First-principles data

HSE06 gives MnSc2S4 (space group #227) a calculated smallest direct gap of 2.36 eV.
HSE06 predicts that K4Tl3Pd6Se12I (space group #146) has a calculated smallest direct gap of 1.33 eV and a density ρ of 5.62 g/cm³.
HSE06 gives CdSiO3 (space group P21/c) a calculated smallest direct gap of 4.53 eV. In experiments on it, the band gap is 5.1 eV (powder, 10 K, synchrotron UV-VUV luminescence excitation edge).
HSE06 gives KMo2O4 (space group #2) a calculated smallest direct gap of 1.06 eV, a density ρ of 5.25 g/cm³ and an energy relative to competing phases of 5 meV atom⁻¹.
HSE06 gives TmYO2Cl2 (space group #156) (remark: 4f levels left out) a calculated smallest direct gap of 6.29 eV.
r2SCAN gives wurtsalt ZnZrN2 (space group #156) a calculated smallest direct gap of 3.10 eV.
r2SCAN gives Ba3GaN3HF (space group Pnma) a calculated smallest direct gap of 1.42 eV.
HSE06 predicts that Pr2MoB2O9 (space group #2) (remark: 4f levels left out) has a calculated smallest direct gap of 5.03 eV.
r2SCAN gives CsRh5S8 (space group #12) (spin-unpolarized) a calculated smallest direct gap of 0.33 eV.
HSE06 gives BaPdP2O7 (space group C2/m) a calculated smallest direct gap of 3.62 eV and a calculated E_g^SOC of 3.55 eV.
HSE06 predicts that PtSnO4 (space group #12) has a calculated smallest direct gap of 3.14 eV.
HSE06 predicts that ScIn3S6 (space group #146) has a calculated smallest direct gap of 2.43 eV and a calculated E_g^SOC of 2.30 eV.
SCAN gives NaPb2LaSnSe5 (space group #8) a calculated smallest direct gap of 1.33 eV.
HSE06 gives MgSnO2F2 (space group #47) a calculated smallest direct gap of 3.59 eV.
HSE06+D3 predicts that Li2Be4CN2 (space group #164) has a calculated smallest direct gap of 4.84 eV, a density ρ of 2.53 g/cm³ and an energy relative to competing phases of 27 meV atom⁻¹.
HSE06 gives CaRe2O8 (space group #147) a calculated smallest direct gap of 5.76 eV.